{"formula": "hcp metallic lithium", "xc": "HSE03", "theoretical electronic band gap [eV]": 0.00, "observed": "Li (phase not stated): band gap 0 eV (a metal, no gap)"}
{"formula": "Tl4CdHgSi2S8", "sg": "P-42m", "xc": "hybrid DFT (HSE06)", "theoretical electronic band gap [eV]": 1.75}
{"formula": "YGaSn", "sg": "P6/mmm", "xc": "DFT (r2SCAN)", "theoretical electronic band gap [eV]": 0.00}
{"formula": "RuF2Br2", "sg": "Cmmm", "xc": "MS-PBEl", "remark": "not the ground state", "theoretical electronic band gap [eV]": 0.68}
{"formula": "PdCr2Te4", "sg": "C2/m", "case": "lattice fixed to that of PdTi2Te4", "xc": "DFT (r2SCAN)", "theoretical electronic band gap [eV]": 0.00}
{"formula": "TaTe2", "sg": "Pa-3", "xc": "r2SCAN+rVV10", "theoretical electronic band gap [eV]": 0.00, "observed": "TaTe2 (C2/m): band gap 0 eV (metallic, no gap)"}
{"formula": "PbSn2HgSe4", "sg": "Imma", "case": "ordering with Imma symmetry, 62% of pairs unlike", "xc": "DFT-PBEsol", "theoretical electronic band gap [eV]": 0.00}
{"formula": "Te", "sg": "P3121", "case": "+1.8% shear strain between [11-20] and [1-100]", "xc": "hybrid DFT (HSE06)", "theoretical electronic band gap [eV]": 0.95, "observed": "unstrained Te (P3121): band gap 0.33 eV (298 K)"}
{"formula": "Cd2Hg2ZnSe3S2", "sg": "Cm", "case": "biaxial ε_∥ = -1%, (100) plane", "xc": "GW (G0W0@r2SCAN)", "theoretical electronic band gap [eV]": 0.86}
{"formula": "InGaF6", "sg": "R-3", "xc": "GW (G0W0@r2SCAN)", "theoretical electronic band gap [eV]": 8.47}
{"formula": "Ba3Mg2Cu2As4", "sg": "P-3m1", "xc": "TASK", "theoretical electronic band gap [eV]": 0.73}
{"formula": "EuNiCu2", "sg": "R3m", "xc": "TASK", "theoretical electronic band gap [eV]": 0.00}
{"formula": "cadmium aluminum oxide (CdAl2O4)", "sg": "P-42m", "case": "lattice fixed to that of CdGa2O4", "xc": "hybrid DFT (HSE06)", "theoretical electronic band gap [eV]": 3.64}
{"formula": "WMo3S4Te4", "sg": "P-6m2", "case": "applied [11-20]–[1-100] shear of +2.25%", "xc": "HSE06+D3(BJ)", "theoretical electronic band gap [eV]": 0.00}
{"formula": "Sr3RuO6", "sg": "C2/m", "case": "-1% uniaxial strain along [100]", "xc": "PBEsol+DMFT", "theoretical electronic band gap [eV]": 0.00}
{"formula": "In2HfBr2I4", "sg": "C2/m", "case": "biaxial ε_∥ = -1.5%, (100) plane", "xc": "HSE12s", "theoretical electronic band gap [eV]": 2.66}
{"formula": "FeTe", "sg": "P63/mmc", "xc": "LDA+SOC", "theoretical electronic band gap [eV]": 0.00}
{"formula": "Ni2AgSn", "sg": "F-43m", "xc": "DFT (LDA)", "theoretical electronic band gap [eV]": 0.00}
{"formula": "LaYSn2Sb2O12", "sg": "P31m", "case": "+2.25% biaxial strain in the (0001) plane", "xc": "DFT-PBEsol", "theoretical electronic band gap [eV]": 1.66}
{"formula": "Pb3Sn2SSe4", "sg": "R3m", "case": "-4.5% biaxial strain in the (0001) plane", "xc": "GAM", "theoretical electronic band gap [eV]": 0.57}
{"formula": "Ag2CoGeSe4", "sg": "Pmn2_1", "xc": "BLYP", "remark": "not the ground state", "theoretical electronic band gap [eV]": 0.00}
{"formula": "PdNi6", "sg": "C2/m", "xc": "PBEsol+DMFT", "theoretical electronic band gap [eV]": 0.00}
{"formula": "Ru3CoAgAl4", "sg": "Fmm2", "case": "biaxial ε_∥ = +1.2%, (001) plane", "xc": "hybrid DFT (HSE06)", "theoretical electronic band gap [eV]": 0.00}
{"formula": "Ga3Al5PAs7", "sg": "R3m", "case": "pressurized to 4.5 GPa", "xc": "hybrid DFT (HSE06)", "theoretical electronic band gap [eV]": 1.86}